We ran DFT (PBEsol) on LaSbFe$_{2}$O$_{6}$ (#155) and found that its density of electronic states g(E) within roughly 0.2 eV on either side of the Fermi level is 0.563 states/eV per atom, its electron spin polarization in an energy window around E$_{F}$ is -64.18 % and its max. atomic spin moment m$_{s}$ is 2.622 Bohr magnetons.
When Nb$_{2}$CN (#129) is calculated with DFT (PBEsol), the density of electronic states g(E) within roughly 0.2 eV on either side of the Fermi level is 0.429 states/eV per atom.
We ran DFT (PBEsol) on RbW2O6 (Fm-3m) (+1.5% biaxial strain in the (001) plane) and found that its density of electronic states g(E) within roughly 0.2 eV on either side of the Fermi level is 0.151 states/eV per atom, its E(ε) − E(0) is 9.917 meV/atom and its mean in-plane stress σ$_{∥}$ (positive = tensile) is 8.133 GPa.
We ran DFT (PBE) on TiHfCN (P4/mmm) (-2.4% biaxial strain in the (100) plane) and found that its density of electronic states g(E) within roughly 0.2 eV on either side of the Fermi level is 0.295 states/eV per atom, its mean Fermi speed is 6.652 10⁵ m/s, its E(ε) − E(0) is 24.86 meV/atom and its mean in-plane stress σ$_{∥}$ (positive = tensile) is -15.16 GPa.
We ran DFT (PBE) on Al$_{2}$CS (#166) (uniaxial strain ε = -0.5% along [1$\bar{1}$00]) and found that its density of electronic states g(E) within roughly 0.2 eV on either side of the Fermi level is 0.037 states/eV per atom, its E(ε) − E(0) is 0.332 meV/atom and its axial stress under uniaxial loading (tensile positive) is -1.666 GPa.
We ran DFT-LDA on Sr$_{2}$Pd$_{2}$Zn (#15) and found that its density of electronic states g(E) within roughly 0.2 eV on either side of the Fermi level is 0.427 states/eV per atom.
We ran rSCAN on TiNbRu$_{4}$ (#216) and found that its density of electronic states g(E) within roughly 0.2 eV on either side of the Fermi level is 1.083 states/eV per atom.
We ran DFT (PBE) on Sr2HfRuO6 (I4/m, tetragonal) (+2% biaxial strain in the (001) plane) and found that its density of electronic states g(E) within roughly 0.2 eV on either side of the Fermi level is 0.271 states/eV per atom, its electron spin polarization in an energy window around E$_{F}$ is -97.35 % and its max. atomic spin moment m$_{s}$ is 1.410 Bohr magnetons.
When MnCdZn$_{2}$O$_{4}$ (#156) (lattice parameters set to MgCdZn$_{2}$O$_{4}$ values) is calculated with DFT (PBE), the density of electronic states g(E) within roughly 0.2 eV on either side of the Fermi level is 0.102 states/eV per atom, the electron spin polarization in an energy window around E$_{F}$ is 66.43 % and the max. atomic spin moment m$_{s}$ is 4.277 Bohr magnetons.
We ran PW91 on SnPbGe2 (P-4m2) (-1.5% biaxial strain in the (110) plane, other dimensions held) (remark: doubtful) and found that its density of electronic states g(E) within roughly 0.2 eV on either side of the Fermi level is 0.116 states/eV per atom.
We ran DFT (PBEsol) on rock-salt titanium nitride (uniaxial strain ε = +1.5% along [001]) and found that its density of electronic states g(E) within roughly 0.2 eV on either side of the Fermi level is 0.407 states/eV per atom, its mean Fermi speed is 7.261 10⁵ m/s, its E(ε) − E(0) is 3.922 meV/atom and its axial stress under uniaxial loading (tensile positive) is 8.673 GPa.
When ordered RuGe$_{0.5}$Si$_{0.5}$ (#123) (at 8 GPa) is calculated with LDA (VWN) (remark: doubtful), the density of electronic states g(E) within roughly 0.2 eV on either side of the Fermi level is 0.144 states/eV per atom.
When InSbO$_{2}$S$_{2}$ (#65) is calculated with DFT (PBE) (remark: doubtful), the density of electronic states g(E) within roughly 0.2 eV on either side of the Fermi level is 0.047 states/eV per atom.
When Sr$_{2}$NbTiO$_{6}$ (#123) is calculated with DFT (PBE), the density of electronic states g(E) within roughly 0.2 eV on either side of the Fermi level is 0.186 states/eV per atom.
We ran PW91 on TiWNi$_{3}$Al$_{3}$ (#160) and found that its density of electronic states g(E) within roughly 0.2 eV on either side of the Fermi level is 0.468 states/eV per atom.
When CuPd$_{2}$AuSn$_{2}$ (#164) is calculated with r2SCAN meta-GGA, the density of electronic states g(E) within roughly 0.2 eV on either side of the Fermi level is 0.264 states/eV per atom.
When AlCu (#59) (+1.2% equibiaxial strain in (010)) is calculated with r2SCAN meta-GGA, the density of electronic states g(E) within roughly 0.2 eV on either side of the Fermi level is 0.236 states/eV per atom, the mean Fermi speed is 8.751 10⁵ m/s, the E(ε) − E(0) is 2.454 meV/atom and the mean in-plane stress σ$_{∥}$ (positive = tensile) is 2.142 GPa.
When CoVSe4 (Cmmm) (at 2.5 GPa) is calculated with BLYP, the density of electronic states g(E) within roughly 0.2 eV on either side of the Fermi level is 1.052 states/eV per atom.
When ScNbH$_{2}$ (#47) (uniaxial strain ε = +1.6% along [100]) is calculated with DFT (PBEsol), the density of electronic states g(E) within roughly 0.2 eV on either side of the Fermi level is 0.475 states/eV per atom, the mean Fermi speed is 3.154 10⁵ m/s, the E(ε) − E(0) is 1.928 meV/atom and the axial stress under uniaxial loading (tensile positive) is 3.130 GPa.
When nickel phosphorus trisulfide (#12) (uniaxial strain ε = +2% along [100]) is calculated with vdW-DF-cx (remark: not the ground state), the density of electronic states g(E) within roughly 0.2 eV on either side of the Fermi level is 0.637 states/eV per atom, the electron spin polarization in an energy window around E$_{F}$ is 6.01 % and the max. atomic spin moment m$_{s}$ is 0.847 Bohr magnetons. When unstrained NiPS3 (C2/m) is measured, the ordered moment is 1.05 μB (for Ni, by neutron diffraction).
When GaBNP (#156) (at 2 GPa) is calculated with DFT-LDA, the density of electronic states g(E) within roughly 0.2 eV on either side of the Fermi level is 0.155 states/eV per atom and the mean Fermi speed is 12.00 10⁵ m/s.
We ran DFT (PBEsol) on Ru$_{2}$RhNi (#10) (lattice parameters set to Ru$_{2}$CoNi values) and found that its density of electronic states g(E) within roughly 0.2 eV on either side of the Fermi level is 1.594 states/eV per atom and its mean Fermi speed is 2.339 10⁵ m/s.
We ran RPBE on TaCo$_{2}$Ag (#225) (remark: doubtful) and found that its density of electronic states g(E) within roughly 0.2 eV on either side of the Fermi level is 0.418 states/eV per atom.
When BiVO$_{3}$ (#99) is calculated with DFT-LDA, the density of electronic states g(E) within roughly 0.2 eV on either side of the Fermi level is 0.460 states/eV per atom, the electron spin polarization in an energy window around E$_{F}$ is 82.16 % and the max. atomic spin moment m$_{s}$ is 1.795 Bohr magnetons.
We ran DFT (PBE) on MgHfOs2C4 (P4mm) and found that its density of electronic states g(E) within roughly 0.2 eV on either side of the Fermi level is 0.501 states/eV per atom.
When Cd3STe2 (I4/mmm) is calculated with DFT (PBEsol), the density of electronic states g(E) within roughly 0.2 eV on either side of the Fermi level is 0.246 states/eV per atom.
We ran DFT (PBE) on LaMnMg$_{2}$ (#123) (lattice parameters set to LaMnAl$_{2}$ values) and found that its density of electronic states g(E) within roughly 0.2 eV on either side of the Fermi level is 0.954 states/eV per atom, its mean Fermi speed is 3.609 10⁵ m/s, its electron spin polarization in an energy window around E$_{F}$ is -22.82 % and its max. atomic spin moment m$_{s}$ is 2.819 Bohr magnetons.
When GaSbP$_{6}$ (#160) (+2% equibiaxial strain in (0001)) is calculated with DFT (PBEsol), the density of electronic states g(E) within roughly 0.2 eV on either side of the Fermi level is 0.187 states/eV per atom, the E(ε) − E(0) is 6.133 meV/atom and the mean in-plane stress σ$_{∥}$ (positive = tensile) is 2.635 GPa.
We ran PBE+D3(BJ) on TaTiS$_{2}$Se$_{2}$ (#12) and found that its density of electronic states g(E) within roughly 0.2 eV on either side of the Fermi level is 0.416 states/eV per atom.
We ran WC on PtCoNi2B2 (Fmm2) and found that its density of electronic states g(E) within roughly 0.2 eV on either side of the Fermi level is 0.637 states/eV per atom, its electron spin polarization in an energy window around E$_{F}$ is -9.58 % and its max. atomic spin moment m$_{s}$ is 0.879 Bohr magnetons.
We ran DFT (PBEsol) on Pd$_{3}$Bi$_{2}$S$_{2}$ (#166) (shear strain of +1.2% between the [0001] and [1$\bar{1}$00] directions) and found that its density of electronic states g(E) within roughly 0.2 eV on either side of the Fermi level is 0.448 states/eV per atom, its E(ε) − E(0) is 0.310 meV/atom and its τ$_{shear}$ is 0.411 GPa.
We ran DFT (PBE) on WC-type niobium nitride (#187) (at 12 GPa) and found that its density of electronic states g(E) within roughly 0.2 eV on either side of the Fermi level is 0.121 states/eV per atom.